Calculated properties

Hf2Ti3Ge4 (P2_1/c, No. 14) / DFT (PBEsol) / V/N: 16 Å³ per atom
Ta2Nb3C2N3 (P3m1, No. 156), neutral interstitial C (C_i), 40-atom cell, μ_i = μ_i(pure element) / r2SCAN+SOC (remark: doubtful) / ΔE_f: 0.8 eV
chalcopyrite CdSiAs2, substitutional Be on the Cd site (Be_Cd), site fraction 1/8 / BEEF-vdW / theoretical widest band gap in the vicinity of the Fermi level: 0.878 eV / theoretical electronic gap between occupied and empty levels: 0.878 eV [lab value: undoped CdSiAs2 (chalcopyrite, I-42d): band gap 1.6 eV (298 K)]
AgCu7 (Fmmm, No. 69), substitutional Zn on the Ag site (Zn_Ag), site fraction 1/4 / DFT (LDA) / electronic density of states near the Fermi level (within about 0.4 eV): 0.289 states/eV per atom
MnCoNi2 (I4/mmm, No. 139), (100) face, 5.2 Å slab / hybrid DFT (HSE06) / theoretical bandgap energy: 0.0 eV
KTaN2 (I-42d, No. 122) / hybrid DFT (HSE06) / theoretical widest band gap in the vicinity of the Fermi level: 3.688 eV / theoretical electronic gap between occupied and empty levels: 3.688 eV [lab value: KTaN2 (Pbca): band gap 2.5 eV (powder, diffuse reflectance)]
Sn3CSi12 (Fmm2, No. 42) / DFT (r2SCAN) / mean nearest-neighbour (NN) distance of tin for a coordination number of 4: 2.568 Å
Mg3La2Zn3 (R3m, No. 160) / DFT (PBEsol) (remark: without LO-TO splitting) / highest phonon wavenumber at q = 0 (without LO–TO splitting): 238 cm^-1
VPd3 (Pm-3m, No. 221), (111) face, 6.6 Å slab / hybrid DFT (HSE06) / theoretical bandgap energy: 0.0 eV
CrIr2Zn (P4/mmm, No. 123), neutral vacancy on the Ir sublattice (V_Ir), 32-atom cell, μ_i = μ_i(pure element) / hybrid DFT (HSE06) (remark: doubtful: it includes the strain energy of another functional's geometry) / ΔE_f: 2.4 eV
La3NTe3 (C2/m) / hybrid DFT (HSE06) / theoretical widest band gap in the vicinity of the Fermi level: 1.761 eV / theoretical electronic gap between occupied and empty levels: 1.761 eV
TiRuPtAl (P4mm, No. 99), substitutional Sc on the Ti site (Sc_Ti), site fraction 1/8 / DFT (r2SCAN) / lattice parameter along the a axis: 3.145 Å / length of lattice vector c: 5.879 Å / ⟨d⟩ from the doped site to its 14 NNs: 2.877 Å / per-atom volume change ΔV/V_0: 0.685 %
Mg3PtGa3Ge2 (P-62m, No. 189), substitutional As on the Ge site (As_Ge), doped with 25% arsenic / DFT (PBEsol) / electronic density of states near the Fermi level (within about 0.4 eV): 0.235 states/eV per atom
LaFBrI (R3m), Te substituting for I, 1 in 7 / HSE06+D3(BJ) / theoretical widest band gap in the vicinity of the Fermi level: 2.332 eV / theoretical electronic gap between occupied and empty levels: 0.785 eV / total spin magnetic moment of the cell: 1 μ_B / maximum spin magnetic moment on a single atom: 0.538 μ_B
Fe2NiGa (P4/mmm, No. 123) / DFT (r2SCAN) / elastic stiffness c13: 123.9 GPa / elastic stiffness c33: 244.2 GPa / elastic stiffness c44: 82.39 GPa / maximum spin magnetic moment on a single atom: 2.769 μ_B / Poisson's ratio (Hill): 0.358
Rb2TiBr6 (Fm-3m) / vdW-DF / K_0: 13 GPa
Y2Rh3PdIn2 (P3m1, No. 156), neutral interstitial Pd (Pd_i), calculated in a cell of 32 atoms / hybrid DFT (HSE06) / electronic density of states near the Fermi level (within about 0.4 eV): 0.419 states/eV per atom
In2Al5GaP6Sb2 (Pm, No. 6) / DFT (r2SCAN) / formation energy from the elements: -0.5 eV per atom
InSn (P-6m2, No. 187) / r2SCAN+SOC (remark: doubtful) / electronic density of states near the Fermi level (within about 0.4 eV): 0.461 states/eV per atom
V4CuTe8 (F-43m, No. 216) / hybrid DFT (HSE06) (remark: doubtful: it includes the strain energy of another functional's geometry) / formation energy from the elements: -0.6 eV per atom
Co3Sn4 (R-3m, No. 166), (0001) face, 8.8 Å slab / DFT (r2SCAN) / surface energy σ: 0.8 J m⁻²
Na2GaBO4 (I-4, No. 82) / DFT (PBEsol) / theoretical bandgap energy: 3.8 eV
Sb6S4Se2Te3, neutral antisite Sb on the S sublattice (Sb_S) (site 3 of 4) in a sheet, 30-atom cell, μ_i = μ_i(pure element) / GAM (remark: doubtful: it includes the strain energy of another functional's geometry) / ΔE_f: 1.0 eV
Hf2VPt (P4/mmm, No. 123) / PBEsol+SOC / electronic density of states near the Fermi level (within about 0.2 eV): 1.050 states/eV per atom